Simulation summary

1. Ba2NF (Cccm): DFT (r2SCAN) net magnetic moment μ 0.00 μB per atom
2. NaF (R3m): hybrid DFT (HSE06) cell volume per atom 12.5 Å3/atom [measured: NaF (Fm-3m): volume 12.44 Å³/atom (303 K, diffraction)]
3. Si4H (P2/m): DFT (PBE) E_form 0.04 eV atom⁻¹
4. NaB3O5 (C2221): r²SCAN+rVV10 cell volume per atom 9.5 Å3/atom [measured: NaB3O5 (P21/c): volume 11.12 Å³/atom (diffraction)]